DFT results

formula & space group & system & functional & mean atomic volume [A^3/atom] & experiment \\
\hline
GaSiO$_{3}$ & C2/c & - & r²SCAN+rVV10 & 11 & - \\
ReTe$_{2}$ & P$\bar{1}$ & - & r²SCAN+rVV10 & 26 & - \\
YCo2B2 & I4/mmm & - & r²SCAN & 12 & volume = 11.84 Å³/atom (diffraction) \\
HoTlIn & Cmmm & - & r²SCAN & 26 & - \\
Ca$_{5}$Sn$_{2}$As$_{6}$ & Pbam & - & r²SCAN+rVV10 & 25 & - \\
Zn$_{2}$Si$_{2}$SbP$_{3}$ & C2 & - & r²SCAN & 21 & - \\
Ag2MgSiSe4 & Pc & - & r²SCAN & 25 & - \\
AgCuHgGeTe4 & I-4 & - & HSE06+D3 & 29 & - \\
Y$_{2}$SiTe & I4$_{1}$/amd & - & r²SCAN & 28 & - \\
Ca$_{2}$ZnGa$_{3}$ & Cm & - & r²SCAN & 21 & - \\
La2Pd3Ag4 & Cmcm & no spin & r²SCAN & 20 & - \\
Ti4GaN2 & P63/mmc & - & r²SCAN & 13 & - \\
ZrGe$_{4}$O$_{10}$ & P$\bar{1}$ & - & HSE & 10 & - \\
W$_{2}$Mo$_{3}$Si$_{3}$ & Ibam & - & GGA-PBEsol & 14 & - \\
Sr$_{7}$CaMnTi$_{7}$O$_{24}$ & R3m & - & r²SCAN+U+rVV10 & 12 & - \\
GdBO$_{3}$ & C2/c & - & r²SCAN & 11 & volume = 11.34 Å³/atom (293 K, diffraction) \\
CaAg$_{2}$O$_{4}$ & I4$_{1}$/a & - & r²SCAN & 13 & - \\
fluorite-type NiSi$_{2}$ & - & - & r²SCAN & 13 & volume = 13.17 Å³/atom (diffraction) \\
CuNb$_{3}$O$_{8}$ & P2$_{1}$/c & - & r²SCAN & 12 & volume = 11.67 Å³/atom (diffraction) \\
SrRhBi2 & Immm & - & r²SCAN+rVV10 & 27 & - \\
MgCu2Ga3 & Immm & - & r²SCAN & 16 & - \\
TiPd$_{2}$ & I4/mmm & - & GGA-PBEsol & 15 & - \\
LiSc$_{8}$In$_{23}$ & P4/mmm & - & r²SCAN & 22 & - \\
Ni$_{7}$TiO$_{16}$ & P$\bar{3}$m1 & - & r²SCAN+U+rVV10 & 10 & - \\